Calculated properties

compound; space group; functional; remark; result; experimental value
ilmenite iron(II) titanate; R-3; r2SCAN+U, Reuss's bound at 300 K; -; bulk modulus 174 GPa; bulk modulus 170 GPa (ilmenite, refined with K' = 8)
C15 ZrCr2; -; r2SCAN+D3; in the listed cell's axes, as a mean over any domains of the calculated I4_1/amd structure; "elastic constant C11 152 GPa; elastic constant C12 33.6 GPa; elastic constant C13 33.6 GPa; elastic constant C33 152 GPa; elastic constant C44 60.1 GPa; elastic constant C66 60.1 GPa"; -
Y-211 (Y211); -; r2SCAN+D3; -; calculated band gap 1.6 eV; -
NaCl-type calcium selenide; -; PET-OMATPES (a learned potential that was trained on r2SCAN), at its own relaxed structure and not DFT's; -; energy of formation -2.3 eV/atom; formation enthalpy -88 kcal/mol (298 K)
AlB2-type CrB2; P6/mmm; r2SCAN; -; volume 8 Å³/atom; volume 7.82 Å³/atom (diffraction)
Ta4AlC3 MAX phase; -; PBEsol, at 300 K with vibrations, on the crystal relaxed again in that; -; volume 13 Å³/atom; volume 12.64 Å³/atom (293 K, diffraction)
chalcopyrite ZnSiP2; I-42d; r2SCAN+D3; -; "elastic constant C33 152 GPa; elastic constant C44 78.9 GPa; elastic constant C66 76.7 GPa"; -
chalcopyrite ZnGeAs2; I-42d; rev-vdW-DF2; -; "lattice constant a 5.713 Å; lattice constant c 11.293 Å"; a = 5.672, c = 11.153 Å (chalcopyrite, 298 K)
trirutile cobalt antimonate; -; PBE+U; -; "longitudinal speed of sound 6.69 km/s; transverse speed of sound 3.68 km/s; Debye temperature 526 K"; -
PdCrO2; R-3m; rev-vdW-DF2; -; spin moment of Cr 2.18 μB; ordered moment 2.2 μB (delafossite, single crystal, for Cr, 2 K, single-crystal neutron diffraction)
CuCrO2; R-3m; PBE; without LO-TO splitting; top optical phonon 649 cm-1; highest zone-centre phonon 703 cm⁻¹ (3-layer polytype, powder, Raman)
cubic Laves phase ScCo2; -; BEEF-vdW; -; volume 14 Å³/atom; volume 13.63 Å³/atom (diffraction)